{"formula": "ScTe5", "sg": "P-1, no. 2", "xc": "r2SCAN", "atomic volume [Å3/atom]": 33.6}
{"formula": "RbMoBr3Cl3", "sg": "Cm", "xc": "r2SCAN+U+rVV10", "atomic volume [Å3/atom]": 31.7}
{"formula": "Sr2CoO4", "sg": "I4/mmm", "xc": "r2SCAN", "atomic volume [Å3/atom]": 12.8}
{"formula": "SrTh3Bi4", "sg": "Cmmm", "xc": "r2SCAN+rVV10", "atomic volume [Å3/atom]": 34.7}
{"formula": "NaGaW2O8", "sg": "C2/c, no. 15", "xc": "r2SCAN+U", "atomic volume [Å3/atom]": 11.3}
{"formula": "Zr5Sn3Si", "sg": "P63/mcm", "xc": "r2SCAN+rVV10", "atomic volume [Å3/atom]": 21.1}
{"formula": "Na2LiInP2", "sg": "Ibam, no. 72", "xc": "HSE06", "atomic volume [Å3/atom]": 21.2}
{"formula": "AgCuCdSiS4", "sg": "I-4, no. 82", "xc": "r2SCAN", "atomic volume [Å3/atom]": 20.6}
{"formula": "B1 niobium carbide", "observed": "volume = 11.16 Å³/atom (diffraction)", "xc": "r2SCAN", "atomic volume [Å3/atom]": 11.2}
{"formula": "Na2Cd2TeO6", "sg": "C2/m", "xc": "rev-vdW-DF2", "atomic volume [Å3/atom]": 13.8}
{"formula": "cubic lead hafnate", "sg": "Pm-3m, no. 221", "observed": "PbHfO3 (Pbam): volume = 13.97 Å³/atom (diffraction)", "xc": "r2SCAN", "atomic volume [Å3/atom]": 14.1}
{"formula": "CsMgPdF5", "sg": "Imma", "xc": "r2SCAN+rVV10", "atomic volume [Å3/atom]": 15.7}
{"formula": "HgGaSbTe", "sg": "I212121", "xc": "HSEsol", "atomic volume [Å3/atom]": 31.0}
{"formula": "ScNiGa2", "sg": "Cmcm, no. 63", "observed": "volume = 15.59 Å³/atom (diffraction)", "xc": "r2SCAN", "atomic volume [Å3/atom]": 15.3}
{"formula": "CaHfPt2", "sg": "P4/mmm, no. 123", "xc": "r2SCAN", "atomic volume [Å3/atom]": 20.0}
{"formula": "Tl3Mn2F7", "sg": "I4/mmm, no. 139", "xc": "r2SCAN", "atomic volume [Å3/atom]": 16.5}